DFT results

In the lab, B2O3 (P3121) shows a band gap of 9.0 eV (α, hexagonal). DFT-PBEsol gives B$_{2}$O$_{3}$-I (relaxed from P3121) a theoretical band gap of 6.33 eV.
DFT (r2SCAN) gives CaGeS$_{2}$O$_{8}$ [#166] an atomic volume of 12.1 Å^3/atom.
Experimentally, unstrained AgGaS2 (I-42d) has a band gap of 2.7 eV (77 K, photoluminescence excitation). GW (G0W0@r2SCAN) gives AgGaS$_{2}$ [#166] (under +0.75% shear between [11$\bar{2}$0] and [1$\bar{1}$00]) a theoretical direct band gap of 2.439 eV.
vdW-DF3-opt1 gives MoCu [#62] a heat of formation of 0.23 eV/atom.
MACE-MPA-0 (machine-learned potential) gives Mg$_{3}$Pt$_{2}$In$_{2}$ [#166] a compression modulus of 75 GPa.
DD-r2SCANH gives RaMnTeO$_{6}$ [#149] (P = 6 GPa) a magnetization M of 0.33 μB per atom.
DFT-PBEsol predicts that Sr$_{4}$CuAg$_{3}$Zn$_{2}$ [#8] (under biaxial strain of +2% in the (001) plane, other dimensions fixed) has a density of states within about 0.2 eV of the Fermi energy of 0.514 states/eV per atom, a strain energy per atom of 5.033 meV atom⁻¹ and a half-trace of the in-plane stress tensor (compression negative) of 1.498 GPa.
DFT-PBEsol gives Cs3ReO4 [Imm2] a lattice constant a of 6.509 Å, a lattice parameter b of 9.449 Å, a c-axis lattice parameter of 6.316 Å, a crystallographic density D$_{x}$ of 5.547 g/cm^3 and a mean NN distance of 2.222 Å.
GW (G0W0@r2SCAN) predicts that ZnMgSe$_{2}$ [#1] has a theoretical band gap of 3.29 eV.
In experiments on Kr (solid, Fm-3m), the exciton binding energy is 1.5 eV (Frenkel exciton, gap minus lowest exciton energy) and the refractive index is 1.346 (at 546.1 nm, solid at the triple point). HSE06+BSE predicts that Kr [#194] has a lowest direct exciton binding energy of 2.018 eV, a lowest bright exciton energy of 6.629 eV and a refractive index n at 589 nm with electron-hole interaction of 1.463.
TM gives InGeBi [#62] (remark: doubtful) a density of states within about 0.4 eV of the Fermi energy of 0.477 states/eV per atom.
DFT (r2SCAN) gives Zn$_{5}$Ir$_{6}$Al [#71] a longest Ir–neighbour distance in the first coordination sphere of 2.611 Å.